Calculated properties

Formula  Space group  System  experimental value  Theory  Calculated direct gap Eg,dir [eV]
ordered PbZr₀.₅Hf₀.₅O₃  P4/mmm, no. 123  -  -  revPBE  2.397
CaCdSbI  Pmm2  at 1 GPa  -  DFT (r2SCAN)  1.631
ordered Hf₀.₅Zr₀.₂₅Ti₀.₂₅O₂  Pmm2, no. 25  at 4.5 GPa  -  DFT (r2SCAN)  3.265
Li₂SrGeS₄  I4̄2m, no. 121  -0.8% biaxial strain in the (001) plane  unstrained Li2SrGeS4 (I-42m): band gap 3.75 eV (powder, optical absorption edge)  DFT (PBE)  2.062
Na₂GeO₃ (sodium germanate)  Cmc2₁, no. 36  +3% biaxial strain in the (001) plane, other dimensions held  -  HSE06@PBE  4.948
Al2ScInN4  P2/m  +2.4% uniaxial strain along [001], other dimensions held  -  DFT (r2SCAN)  2.281
ordered Sn₀.₅Ge₀.₅O  P4mm, no. 99  -  -  DFT-LDA  1.941
LuBiAl₂O₆  Fm3̄m, no. 225  at 9 GPa  -  PBE0@PBE  4.924
baddeleyite (zirconium dioxide)  -  -  smallest direct gap 5.3 eV (monoclinic, electron energy loss spectroscopy)  hybrid DFT (HSE06)  5.299
Ga₂AlN₃  Cm, no. 8  -4.5% biaxial strain in the (100) plane, other dimensions held  Ga2AlN3 (alloy, P63mc): band gap 4.09 eV (film, photoluminescence peak)  HSE06@PBE  4.288
ScSi₂TaO₈  I4̄, no. 82  -  -  DFT-LDA  3.443
ordered Sc₀.₅Ga₀.₅N  R3̄m, no. 166  on the lattice of InGaN2  -  GW (G0W0 from PBE)  3.113
Sr₂HfSnO₆  P4/m, no. 83  +1.6% uniaxial strain along [100], other dimensions held  -  DFT (PBE)  3.589
KLaTi₂O₆  P4/mmm, no. 123  -2.4% biaxial strain in the (001) plane  -  DFT (r2SCAN)  2.557
GeBiSbTe₄  R3̄m, no. 166  +2% uniaxial strain along [1-100], other dimensions held  unstrained GeBiSbTe4 (trigonal, R-3m): band gap 0.2 eV  HSE03  0.588
GeSi₂  P3̄m1, no. 164  +1.2% uniaxial strain along [1-100]  -  HSE06@PBE  1.745